DFT results

[PW91] Sc2TiSiO7 in Cm, (010) surface, 4.3 Å film: ionization energy = 5.08 eV
[LDA (VWN)] β-GaS, 2D sheet, thickness of 4 layers: theoretical band gap = 1.61 eV; vs expt.: GaS (hexagonal layered, P63/mmc): optical gap 3.02 eV (few layers, film, 2 layers, UV-visible absorption spectroscopy)
[GGA-PBE] tetragonal BiCuSeO(100) surface in P4/nmm, 7.9 Å thin film: mean distance to the nearest neighbour = 2.290 Å, distance between the film's outermost nuclei = 6.085 Å, shortest distance between two atoms = 2.138 Å
[HSE06@PBE] monoclinic HfO2(010) surface, 7.7 Å thin film: ionization energy = 4.94 eV
[r2SCAN+rVV10] cubic C(111) surface in Fd-3m, H-terminated 4.1 Å slab: electron affinity = 0.77 eV
[r2SCAN+rVV10] W3S4Se2 in Cm (remark: doubtful: it includes the strain energy of another functional's geometry): formation energy = -0.84 eV/atom
[GGA-PBEsol] SnSSe, neutral Va_Sn defect (next to 4 S and 2 Se) in a sheet, 27-atom host supercell (remark: doubtful): ionization energy = 6.23 eV
[r²SCAN] monoclinic InGa3Al2P6 in C2: hole mass (harmonic mean over directions) = 0.272 m_e